## Sc5Al3N8 [No. 166]
DFT (LDA) results
remark: doubtful: it includes the strain energy of another functional's geometry
formation energy: -2.05 eV/atom

## Co6Pd [No. 164]
PET-OMat-S (machine-learned potential) results
remark: without LO-TO splitting
highest zone-center phonon: 290 cm-1

## Heusler MnFe2Si
WC results
volume: 10.7 Å³/atom
experiment: volume = 10.92 Å³/atom (diffraction)

## NaLiTa2O6 [No. 146], (10-10) in-plane biaxial strain of -2%
SevenNet-l3i5 (machine-learned potential) results
energy relative to the unstrained cell: 7.008 meV/atom
mean in-plane stress, positive in tension: -4.908 GPa

## TlBiSe2 [R-3m], -1% biaxial strain in the (0001) plane
SevenNet-l3i5 (machine-learned potential) results
energy relative to the unstrained cell: 0.960 meV/atom
mean in-plane stress, positive in tension: -0.498 GPa

## fcc Ni
DFT-PBE results
lattice constant a: 3.516 Å
density: 8.965 g/cm³
mean distance to the nearest neighbour: 2.487 Å
shortest distance from Ni to another atom: 2.487 Å
experiment: a = 3.524 Å (face-centered cubic, 300 K), density = 8.9 g/cm³ (fibre)

## Ni3Pd [No. 166]
vdW-DF results
remark: doubtful: it includes the strain energy of another functional's geometry
formation energy: 0.13 eV/atom

## LuSi2NbO8 [No. 119], (001) in-plane biaxial strain of -1.5%
DFT-PBE results
volume: 10.9 Å³/atom

## Y2O3 [No. 167], (0001) in-plane biaxial strain of +0.75%
DFT-PBEsol results
volume: 14.4 Å³/atom
experiment: unstrained Y2O3 (Ia-3): volume = 15.07 Å³/atom (298 K, diffraction)

## YMoSe3 [No. 156], -0.75% [11-20] uniaxial strain
DFT (LDA) results
density of states within about 0.2 eV of the Fermi level: 0.874 states/eV per atom
largest spin moment on one atom: 0.000 μB

## Ca4PSbO [No. 107], constrained to the Ca4AsSbO lattice
DFT-PBE results
computed band gap: 1.14 eV

## ZrSnO4 [No. 164], (0001) in-plane biaxial strain of +0.75%
DFT (LDA) results
volume: 13.2 Å³/atom

## WSSe [No. 187], (0001) in-plane biaxial strain of -1%
PBE0 results
computed band gap: 2.11 eV
experiment: WSSe (P3m1): optical gap = 1.84 eV (film, 1 layer, photoluminescence band centre)

## La2ScFeO6 [Pm]
DFT-PBEsol results
volume: 14.9 Å³/atom

## CoNiGeSi [Pmm2], -2% biaxial strain in the (100) plane
rev-vdW-DF2 results
remark: doubtful: it relaxed to a cell whose proportions differ from the given one's by over 8%
density of states within about 0.2 eV of the Fermi level: 0.596 states/eV per atom
mean Fermi velocity: 2.925 10⁵ m/s
energy relative to the unstrained cell: 5.257 meV/atom
mean in-plane stress, positive in tension: -3.358 GPa

## CaPbHf2O6 [No. 38], 5 GPa
DFT-r2SCAN results
volume: 13.1 Å³/atom

## Au5Hg [No. 156]
DFT-PBE results
computed band gap: 0.00 eV

## Sn2HfGeSi2N8 [No. 8], uniaxial [001] strain of +1.6%, laterally clamped
DFT-PBEsol results
energy relative to the unstrained cell: 3.306 meV/atom
uniaxial stress, positive in tension: 5.977 GPa

## GaAlNP [Pmm2], -0.5% biaxial strain in the (001) plane
DFT-PBEsol results
computed band gap: 0.00 eV

## Ti4NbN5 [C2/m], +2% biaxial strain in the (010) plane, other dimensions held
LAK results
density of states within about 0.2 eV of the Fermi level: 0.437 states/eV per atom

## Cd3PBi [No. 67]
DFT-PBEsol results
formation energy: 0.14 eV/atom

## ScOs2 [P63/mmc]
DFT-r2SCAN results
density of states within about 0.4 eV of the Fermi level: 0.842 states/eV per atom

## Au2NiIn [No. 47]
DFT-PBEsol results
remark: doubtful: the k-mesh, or the interpolation on it, may be too coarse
lattice constant b: 4.010 Å
lattice constant c: 4.012 Å

## Pb2HfTiO6 [No. 225]
DFT-PBE results
computed smallest direct gap: 2.586 eV

## Ce2BiAlO6 [No. 123]
DFT-PBE results
magnetic moment: 0.24 μB/atom

## Ba2ZrNbO6 [No. 123], initial space group P4mm
DFT-PBE results
computed band gap: 0.00 eV

## MgZnSe2 [No. 160], (0001) in-plane biaxial strain of +0.75%
PW91 results
computed band gap: 1.73 eV

## W3MoS8, sheet
HSE06@PBE results
computed smallest direct gap: 2.383 eV

## Li2HfMoO6 [R-3]
TPSS results
computed smallest direct gap: 2.544 eV

## SnSi5C3Ge3 [No. 8]
DFT (LDA) results
density of states within about 0.4 eV of the Fermi level: 0.226 states/eV per atom

## VPd3 [Pm-3m]
SevenNet-l3i5 (machine-learned potential) results
remark: not the ground state; without LO-TO splitting
highest zone-center phonon: 228 cm-1

## rock-salt HfN
DFT (LDA) results
formation energy: -2.19 eV/atom
experiment: formation enthalpy = -373.6 kJ/mol (cubic, 298 K)